Task: estimate the GFN1-xTB (tight binding) result for ordered Sn0.1Ge0.1Si0.8 (#44) (under uniaxial strain of +1% in the [001] direction).
Answer: ΔE vs. the undeformed cell 0.547 meV atom⁻¹ and axial stress under uniaxial loading (tensile positive) 0.766 GPa

Task: estimate the vdW-DF result for HfCoNiSi3 (#160) (+1% (0001) biaxial strain).
Answer: density of states within about 0.2 eV of the Fermi energy 0.359 states/eV per atom

Q: What does MVS give for Ba3Ag3AuIn2 (#8) (-0.5% (100) biaxial strain)?
A: The density of states within about 0.2 eV of the Fermi energy is 0.666 states/eV per atom.

Task: estimate the GGA-PBEsol result for Lu2RhCuGe4 (#38) (under uniaxial strain of -2% in the [010] direction).
Answer: density of states within about 0.2 eV of the Fermi energy 0.295 states/eV per atom, ΔE vs. the undeformed cell 1.557 meV atom⁻¹ and axial stress under uniaxial loading (tensile positive) -1.498 GPa

Q: What does HSE give for B4NP2As (P3m1) (at 5 GPa)?
A: The V/N is 10 A^3/atom.

Q: What does rev-vdW-DF2 give for GeH3Cl (#36)?
A: The average electron effective mass is 0.54 m_e.

Task: estimate the r²SCAN result for CoNiP (P4/nmm) (+3% biaxial strain in the (100) plane, other dimensions held).
Answer: average distance from each atom to its closest neighbor 2.183 angstrom, shortest bond length from Ni to its first coordination sphere 2.272 angstrom and longest Ni bond length in the first coordination shell 2.409 angstrom

Q: What does HISS give for Y3Tl (#221)?
A: The density of states within about 0.2 eV of the Fermi energy is 1.487 states/eV per atom, the average band velocity magnitude at E_F is 2.519 10⁵ m/s, the G_Hill is 18.57 GPa, the modulus of elasticity (Hill average) is 48.70 GPa, the single-crystal elastic constant C11 is 63.12 GPa and the single-crystal elastic constant C12 is 33.01 GPa.

Q: What does GGA-PBEsol give for BaSr2AlO4F (#140) (-2.4% (110) biaxial strain)?
A: The average electron effective mass is 1.23 m_e.

Q: What does HSE give for Hg2CdO3 (Cmc21) (on the lattice of Hg2ZnO3)?
A: The computed band-gap energy is 0.7 eV.

Task: estimate the r²SCAN+D3(BJ) result for WCu6Ti5 (#65).
Answer: density of states within about 0.4 eV of the Fermi energy 0.925 states/eV per atom

Q: What does HSE give for B2 RhAl (+2% (110) biaxial strain)?
A: The density of states within about 0.2 eV of the Fermi energy is 0.188 states/eV per atom and the average band velocity magnitude at E_F is 7.716 10⁵ m/s.

When Ba2In2O5 (Ima2) is measured, the optical gap is 2.94 eV (at an unstated temperature, by diffuse reflectance spectroscopy, on a polycrystal).
Task: estimate the HSE result for brownmillerite Ba2In2O5 (ε_biax = +1% in the (001) plane, all other strains zero).
Answer: computed band-gap energy 2.1 eV

Q: What does EAM (force field) give for Co2AgNi5 (#3) (ε_biax = +1.5% in the (001) plane, all other strains zero)?
A: The ΔE vs. the undeformed cell is 5.227 meV atom⁻¹ and the average in-plane stress (tensile positive) is 4.438 GPa.

Task: estimate the r²SCAN result for Sn2Pb2SeTe3 (#139).
Answer: E_form -0.4 eV per atom

Q: What does HSE give for La12Sn3Al (#123)?
A: The lowest ω_opt(Γ) (< 0 if imaginary) is 26.87 cm^-1.